First-principles data

r²SCAN predicts that Sr2PtN2 in #139 has a calculated bandgap energy of 0.37 eV.
r2SCAN+rVV10 gives HgBiSb in #160 a calculated bandgap energy of 0.00 eV.
HSE06 gives Cu2GeTe2Se in #36 a calculated bandgap energy of 0.43 eV.
r2SCAN+D4 predicts that Bi2Te in #164 has a calculated bandgap energy of 0.00 eV.
HSE06 gives ZnInAsSe in #160 a calculated bandgap energy of 0.95 eV.
HSE06 gives LuFe2ScO6 in P3 a calculated bandgap energy of 3.02 eV. When Lu0.5Sc0.5FeO3 (alloy, hexagonal, P63cm) is measured, the band gap is 1.75 eV (300 K, UV-Vis absorption).
r2SCANh predicts that Be2Ge2AsP3 in #5 has a calculated bandgap energy of 1.52 eV.
HSEsol gives Rb4SnO3 in Pbca a calculated bandgap energy of 2.87 eV.
HSE06 predicts that LiCdBO3 in #2 has a calculated bandgap energy of 4.26 eV.
HSE06 predicts that ordered GaAs0.25P0.75 in #215 has a calculated bandgap energy of 1.95 eV. Measurements on GaAs0.25P0.75 (alloy, F-43m) find a band gap of 2.12 eV (300 K, indirect, single-crystal epitaxial film, optical measurement).
r²SCAN predicts that KV2I6 in P-31m has a calculated bandgap energy of 0.00 eV.
HSE06 gives Sr3V2O8 in #64 a calculated bandgap energy of 5.15 eV. As measured, Sr3V2O8 (rhombohedral, R-3m) has an optical gap of 3.85 eV (fundamental absorption boundary, optical absorption).
an optimally tuned hybrid with spin-orbit coupling gives schiavinatoite (NbBO4) a calculated bandgap energy of 4.73 eV.
r²SCAN predicts that ScRu6P4 in #187 has a calculated bandgap energy of 0.00 eV.
G0W0 with spin-orbit coupling predicts that γ-In2Se3 has a calculated bandgap energy of 2.17 eV. Experimentally, In2Se3 (P61) has a band gap of 1.81 eV (γ).
HSE06 gives Sr2MnHfO6 in #87 a calculated bandgap energy of 3.51 eV.
HSE06 predicts that AgMg2AlS4 in #31 has a calculated bandgap energy of 3.83 eV.
DD-r2SCANH gives Nd2O2S in #164 (remark: 4f levels left out) a calculated bandgap energy of 4.59 eV. Experimentally, it has an optical gap of 4.28 eV (at an unstated temperature).
r²SCAN predicts that Hf2S in #194 has a calculated bandgap energy of 0.00 eV.
HSE06 gives La2B8O15 in #13 a calculated bandgap energy of 7.12 eV.
an optimally tuned hybrid gives Na2Ti6O13 in C2/m a calculated bandgap energy of 5.12 eV. Experiment gives Na2Ti6O13 (C2/m) a band gap of 3.5 eV (powder).
DD-RSH-CAM with spin-orbit coupling gives Ba3P6O6N8 in P-3 a calculated bandgap energy of 7.43 eV.
r²SCAN predicts that TiVN in #157 has a calculated bandgap energy of 0.00 eV.
HSE06 gives Cs2GeSe3 in #12 a calculated bandgap energy of 2.66 eV.